DFT results

When unstrained As2 Nb1 (C2/m) is measured, the band gap is 0 eV (a metal, no gap). Within r2SCAN, As2 Nb1 (C2/m) (-3% (100) biaxial strain, out-of-plane dimension fixed) is found to have a theoretical band gap of 0.00 eV.